At the DFT-r2SCAN level, Ti$_4$Pt [R$\bar{3}$m] shows a ρ$_{calc}$ of 7.995 g/cm³, a nearest-neighbor distance averaged over all atoms of 2.676 Å, an a-axis lattice constant of 4.475 Å, a cell parameter along the c axis of 13.89 Å and an average distance from the Ti site to its 14 nearest neighbors of 2.933 Å.
According to DFT-r2SCAN, BaInP [P3m1] has a ρ$_{calc}$ of 4.979 g/cm³, a nearest-neighbor distance averaged over all atoms of 2.905 Å, an a-axis lattice constant of 4.338 Å, a cell parameter along the c axis of 5.794 Å and an average distance from the Ba site to its 3 nearest neighbors of 3.156 Å.
At the DFT-HSE06 level, MgCd3SeSTe2 [Pm, #6] shows a ρ$_{calc}$ of 4.952 g/cm³, a nearest-neighbor distance averaged over all atoms of 2.633 Å, an a-axis lattice constant of 7.633 Å, a b lattice parameter of 4.432 Å, a cell parameter along the c axis of 7.637 Å and a conventional unit cell angle β of 109.2 °.
At the rVV10 level, AuSeO3 [P-1] shows a ρ$_{calc}$ of 6.333 g/cm³, a nearest-neighbor distance averaged over all atoms of 1.839 Å, an a-axis lattice constant of 3.783 Å, a b lattice parameter of 5.793 Å, a cell parameter along the c axis of 8.129 Å and an average distance from the Au site to its 4 nearest neighbors of 2.185 Å.
At the DFT-PBEsol level, Tl$_2$InH$_3$F$_6$ [C2/m] shows a ρ$_{calc}$ of 4.659 g/cm³, a nearest-neighbor distance averaged over all atoms of 1.552 Å, an a-axis lattice constant of 7.323 Å, a b lattice parameter of 12.68 Å, a cell parameter along the c axis of 5.493 Å and a conventional unit cell angle β of 116.5 °.
At the DFT-r2SCAN level, Cs$_6$AgAuO$_2$ [P$\bar{6}$m2] shows a ρ$_{calc}$ of 4.820 g/cm³, a nearest-neighbor distance averaged over all atoms of 3.044 Å, an a-axis lattice constant of 7.962 Å, a cell parameter along the c axis of 7.117 Å, an Au–neighbour distance averaged over the 12 closest atoms of 4.143 Å and an Ag–neighbour distance averaged over the 12 closest atoms of 4.145 Å.
According to DFT-PBEsol, In$_3$P$_2$As [C2/m] has a ρ$_{calc}$ of 5.027 g/cm³, a nearest-neighbor distance averaged over all atoms of 2.429 Å, an a-axis lattice constant of 14.16 Å, a b lattice parameter of 4.189 Å, a cell parameter along the c axis of 11.92 Å and a conventional unit cell angle β of 116.0 °.
At the DFT-r2SCAN level, MoWPt$_{10}$ [C2/m] shows a ρ$_{calc}$ of 20.19 g/cm³, a nearest-neighbor distance averaged over all atoms of 2.721 Å, an a-axis lattice constant of 7.835 Å, a b lattice parameter of 7.939 Å, a cell parameter along the c axis of 6.216 Å and a conventional unit cell angle β of 108.4 °.
At the DFT-r2SCAN level, Sr$_2$Ag$_2$MgO$_2$Se$_2$ [I4/mmm] shows a ρ$_{calc}$ of 6.044 g/cm³, a nearest-neighbor distance averaged over all atoms of 2.498 Å, an a-axis lattice constant of 4.122 Å, a cell parameter along the c axis of 19.57 Å and an average distance from the Ag site to its 4 nearest neighbors of 2.770 Å.
According to DFT-r2SCAN, LiScSTe [Cc] has a ρ$_{calc}$ of 3.150 g/cm³, a nearest-neighbor distance averaged over all atoms of 2.544 Å, an a-axis lattice constant of 8.649 Å, a b lattice parameter of 8.648 Å, a cell parameter along the c axis of 7.363 Å and a conventional unit cell angle β of 125.9 °.
At the DFT-r2SCAN level, Ca$_3$Cd$_2$Al [P4/mmm] shows a ρ$_{calc}$ of 3.809 g/cm³, a nearest-neighbor distance averaged over all atoms of 3.265 Å, an a-axis lattice constant of 3.761 Å, a cell parameter along the c axis of 11.47 Å and an average distance from the Cd site to its 14 nearest neighbors of 3.503 Å.
According to DFT-r2SCAN, KNaLiAs [R3m] has a ρ$_{calc}$ of 2.126 g/cm³, a nearest-neighbor distance averaged over all atoms of 2.901 Å, an a-axis lattice constant of 4.713 Å, a cell parameter along the c axis of 17.54 Å and an average distance from the As site to its 6 nearest neighbors of 2.813 Å.
At the DFT-HSE06 level, Cs$_2$PdTe$_2$ [Immm] shows a ρ$_{calc}$ of 5.333 g/cm³, a nearest-neighbor distance averaged over all atoms of 3.142 Å, an a-axis lattice constant of 4.097 Å, a b lattice parameter of 8.416 Å, a cell parameter along the c axis of 11.33 Å and an average distance from the Te site to its 2 nearest neighbors of 2.666 Å.
At the r2SCAN+rVV10 level, SnWMoSe$_6$ [Cm] shows a ρ$_{calc}$ of 7.124 g/cm³, a nearest-neighbor distance averaged over all atoms of 2.561 Å, an a-axis lattice constant of 16.69 Å, a b lattice parameter of 3.441 Å, a cell parameter along the c axis of 7.511 Å and a conventional unit cell angle β of 109.4 °.
According to DFT-r2SCAN, TaNbSi2As2 [P4mm] has a ρ$_{calc}$ of 8.229 g/cm³, a nearest-neighbor distance averaged over all atoms of 2.609 Å, an a-axis lattice constant of 3.501 Å, a cell parameter along the c axis of 7.900 Å and an average distance from the Ta site to its 9 nearest neighbors of 2.691 Å.
At the DFT-r2SCAN level, Mn$_3$Fe$_5$ [R32] shows a ρ$_{calc}$ of 6.979 g/cm³, a nearest-neighbor distance averaged over all atoms of 2.431 Å, an a-axis lattice constant of 6.848 Å, a Mn–neighbour distance averaged over the 12 closest atoms of 2.709 Å and a Fe–neighbour distance averaged over the 12 closest atoms of 2.662 Å.
According to DFT-PBEsol, ZrMn$_3$CoCu [R3m] has a ρ$_{calc}$ of 8.460 g/cm³, a nearest-neighbor distance averaged over all atoms of 2.441 Å, an a-axis lattice constant of 4.599 Å, a cell parameter along the c axis of 12.17 Å, a Co–neighbour distance averaged over the 6 closest atoms of 2.424 Å and a Mn–neighbour distance averaged over the 6 closest atoms of 2.341 Å.
According to DFT-HSE06, BaSr$_2$V$_2$O$_8$ [R3m] has a ρ$_{calc}$ of 4.674 g/cm³, a nearest-neighbor distance averaged over all atoms of 1.883 Å, an a-axis lattice constant of 5.705 Å, a cell parameter along the c axis of 20.51 Å, a Ba–neighbour distance averaged over the 6 closest atoms of 2.748 Å and a Sr–neighbour distance averaged over the 6 closest atoms of 2.689 Å.
In the lab, Au (P63/mmc) shows a = 2.9, c = 4.88 Å (diffraction). In the lab, Au (Fm-3m) shows a density of 19.32 g/cm³ (cast). At the DFT-r2SCAN level, 2H-gold shows a ρ$_{calc}$ of 18.58 g/cm³, a nearest-neighbor distance averaged over all atoms of 2.896 Å, an a-axis lattice constant of 2.896 Å, a cell parameter along the c axis of 4.847 Å and an Au–neighbour distance averaged over the 12 closest atoms of 2.920 Å.
According to DFT-r2SCAN, pyrochlore lutetium pyrogermanate [Fd$\bar{3}$m] has a ρ$_{calc}$ of 8.531 g/cm³, a nearest-neighbor distance averaged over all atoms of 1.959 Å, an a-axis lattice constant of 9.815 Å and an average distance from the Ge site to its 6 nearest neighbors of 1.897 Å.
In the lab, LiAlO2 (phase not stated) shows a density of 2.55 g/cm³. At the DFT-r2SCAN level, lithium aluminum oxide [I$\bar{4}$2d] shows a ρ$_{calc}$ of 2.720 g/cm³, a nearest-neighbor distance averaged over all atoms of 1.822 Å, an a-axis lattice constant of 4.398 Å, a cell parameter along the c axis of 8.323 Å and an average distance from the Al site to its 4 nearest neighbors of 1.767 Å.
At the DFT-r2SCAN level, Zn$_2$CdSe$_2$Te [Cmc2$_1$] shows a ρ$_{calc}$ of 5.535 g/cm³, a nearest-neighbor distance averaged over all atoms of 2.525 Å, an a-axis lattice constant of 12.75 Å, a b lattice parameter of 7.261 Å, a cell parameter along the c axis of 6.855 Å and an average distance from the Zn site to its 4 nearest neighbors of 2.510 Å.
According to DFT-r2SCAN, Al$_3$PAsSb [P3m1] has a ρ$_{calc}$ of 3.541 g/cm³, a nearest-neighbor distance averaged over all atoms of 2.451 Å, an a-axis lattice constant of 4.080 Å, a cell parameter along the c axis of 10.04 Å and an average distance from the Al site to its 4 nearest neighbors of 2.505 Å.
At the DFT-r2SCAN level, Na$_3$Ba$_2$CaP$_2$Sb [Amm2] shows a ρ$_{calc}$ of 3.675 g/cm³, a nearest-neighbor distance averaged over all atoms of 3.077 Å, an a-axis lattice constant of 4.692 Å, a b lattice parameter of 13.61 Å, a cell parameter along the c axis of 8.031 Å and a Ba–neighbour distance averaged over the 15 closest atoms of 3.702 Å.